Simulation summary

[DFT-PBE] rocksalt SrS (Fm3̄m, no. 225): volume = 27.8 Å³/atom [measured: volume = 27.27 Å³/atom (diffraction)]
[r²SCAN+U fit to orders] Co2Mn3F10 (C2/m), transition: Curie: Curie-Weiss temperature by the fit to orders = -50 K, magnon bandwidth by the fit to orders = 14 meV, spin-wave stiffness by the fit to orders = 38 meV Å²